HSE06 hybrid DFT predicts that a sheet of indium(II) sulfide (+0.8% uniaxial strain in its plane, at right angles to a shortest lattice vector) has a computed minimum direct energy gap of 2.611 eV.
PBE+D3(BJ) gives VWSSe$_{3}$ in P3m1 a density of states within about 0.2 eV of the Fermi energy of 0.219 states/eV per atom, a near-E$_{F}$ spin polarization of -23.23 % and a maximum local spin moment of 0.804 μB.
DFT (PBEsol) gives Cu$_{3}$TeS$_{3}$Cl in R3m (+2% biaxial strain in the (0001) plane) (remark: without LO-TO splitting) a highest-frequency Γ mode without LO–TO splitting of 334 1/cm. When unstrained Cu3TeS3Cl (R3m) is measured, the highest zone-centre phonon is 359 cm⁻¹ (powder, Raman).
RPBE gives fluorite-type cobalt disilicide (+1% biaxial strain in the (001) plane) (remark: without LO-TO splitting) a highest-frequency Γ mode without LO–TO splitting of 327 1/cm.
SCAN predicts that CTiO4 in Cmmm has an atomic volume of 8 Å³/atom.
DFT (PBE) predicts that rubidium auride in Pm$\bar{3}$m (on the lattice of CsAu) has a bulk modulus B of 7 GPa.
DFT (PBE) predicts that CuCo in P3m1 (-1% biaxial strain in the (0001) plane) has a unit-cell edge length a of 2.485 Å, a lattice parameter c of 16.96 Å, a ρ of 8.966 g/cm^3, a mean NN distance of 2.471 Å, a minimum first-shell distance around Cu of 2.485 Å and a first-shell Cu bond distance (max.) of 2.593 Å.
DFT (PBE) gives BeCdF$_{4}$ in Cmmm a hole effective mass m$_{h}$* harmonically averaged over directions of 1.447 m_e.
DFT (PBEsol) gives BeLiSb in P6$_{3}$mc an atomic volume of 17 Å³/atom. In experiments on it, the volume is 16.78 Å³/atom (diffraction).
TPSS predicts that NiMnP in P$\bar{6}$2m (+3% biaxial strain in the (0001) plane) has an atomic volume of 11 Å³/atom.
WC predicts that MnMg in Pm-3m (remark: not the ground state) has a net magnetic moment μ of 1.6 Bohr magnetons per atom.
DFT (PBE) predicts that Ba2ZrTiO6 in P4mm (-1.2% biaxial strain in the (001) plane) (remark: doubtful) has a hole effective mass m$_{h}$* harmonically averaged over directions of 1.259 m_e.
PW91 predicts that ordered CdS$_{0.25}$Se$_{0.25}$Te$_{0.5}$ in Pm (at 1.5 GPa) (remark: doubtful) has a hole effective mass m$_{h}$* harmonically averaged over directions of 0.450 m_e.
LDA (VWN) gives MoSnSe$_{4}$ in P2/m a density of states within about 0.2 eV of the Fermi energy of 0.549 states/eV per atom.
r2SCAN meta-GGA predicts that La4Y2O9 in C2/m (-2.25% biaxial strain in the (100) plane) has a first-shell La bond distance (max.) of 2.994 Å and an ε$_{⊥}$ (normal to the (100) plane) of 2.712 %.
DFT (PBE) gives δ-tungsten mononitride (at 16 GPa) a density of states within about 0.2 eV of the Fermi energy of 0.487 states/eV per atom and an average v$_{F}$ of 7.391 10⁵ m/s.
r2SCAN meta-GGA gives SnSi$_{11}$ in P3m1 (on the lattice of GeSi11) a mean NN distance of 2.345 Å and an average distance from the Sn site to its 4 nearest neighbors of 2.486 Å.
PET-OMat-S (machine-learned potential) gives linzhiite (iron disilicide) (+1.5% uniaxial strain along [100]) a lowest zone-center optical phonon frequency (negative if imaginary) of 210.7 1/cm.
PBE0 gives α-quartz germanium oxide a computed minimum direct energy gap of 5.918 eV. Experimentally, it has a band gap of 6.6 eV (hexagonal, quartz type).
r2SCAN meta-GGA predicts that GaAuO$_{2}$ in P4/mmm (remark: doubtful: the average over energy may be far from the value at the Fermi level itself, and can even change the other way) has a density of states within about 0.2 eV of the Fermi energy of 0.477 states/eV per atom.
DFT (PBEsol) predicts that a sheet of molybdenum(IV) telluride has a unit-cell edge length a of 3.483 Å, a mean NN distance of 2.700 Å, a thickness excluding van der Waals radii of 3.605 Å, a minimum first-shell distance around Mo of 2.700 Å and a first-shell Mo bond distance (max.) of 2.700 Å.
DFT (PBEsol) gives a sheet of NbSSe (+1.5% biaxial strain in its plane) (remark: doubtful) a work function φ of 5.9 eV.
PBE+SOC predicts that Ir$_{2}$CoSi$_{6}$ in P$\bar{3}$m1 (+2% uniaxial strain along [1-100]) has a density of states within about 0.2 eV of the Fermi energy of 0.336 states/eV per atom.
r2SCAN+D3(BJ) gives AuPF$_{4}$ in Cmmm (remark: doubtful) a mean NN distance of 1.825 Å and an average distance from the P site to its 6 nearest neighbors of 2.114 Å.
MACE-MPA-0 (machine-learned potential) predicts that tetragonal rutile tin(IV) oxide (+2% biaxial strain in the (001) plane) has a lowest zone-center optical phonon frequency (negative if imaginary) of 127.5 1/cm.
DFT-LDA gives a sheet of TiWSe$_{4}$ a mean NN distance of 2.506 Å, a thickness excluding van der Waals radii of 3.324 Å, a unit-cell edge length a of 3.292 Å, a unit cell dimension b of 5.787 Å and an average distance from the Ti site to its 6 nearest neighbors of 2.526 Å.
LAK gives TaZrC$_{2}$ in R$\bar{3}$m a density of states within about 0.2 eV of the Fermi energy of 0.254 states/eV per atom and an average v$_{F}$ of 8.170 10⁵ m/s.
DFT (PBE) predicts that GaCu$_{7}$ in P2/m has a DOS at E$_{F}$ of 0.330 states/eV per atom.
DFT (PBEsol) predicts that Zn$_{2}$NiLa in Cmmm (+3.6% uniaxial strain along [010], other dimensions held) has a mean NN distance of 2.642 Å, a minimum first-shell distance around La of 3.098 Å and a first-shell La bond distance (max.) of 3.489 Å.
PET-OMat-S (machine-learned potential) predicts that indium sulphide in R$\bar{3}$m (remark: doubtful: it includes the strain energy of another functional's geometry) has an E$_{form}$ of -0.5 eV per atom. Experiment gives In2S3 (I41/amd) a formation enthalpy of -0.7375 eV/atom (298 K).
rVV10 predicts that orthorhombic germanium(II) selenide (-1% biaxial strain in the (100) plane) has a lowest zone-center optical phonon frequency (negative if imaginary) of 22.74 1/cm.
PW91 predicts that CsPbCl3 in Pnma has a computed E$_{gap}$ of 3.3 eV.